Task: estimate the a hybrid's calculation of manganese's light (HSE06 ΔSCF on r²SCAN+U's structure, scaled to measurement) result for RbTa(AsO4)2 (space group P-3).
Answer: E(²E) of Mn⁴⁺ 1.79 eV

Q: What does a hybrid's calculation of manganese's light (HSE06 ΔSCF on r²SCAN+U's structure, scaled to measurement) give for LiSr<sub>3</sub>SbO<sub>6</sub> (space group R-3c)?
A: The E(²E) of Mn⁴⁺ is 1.81 eV.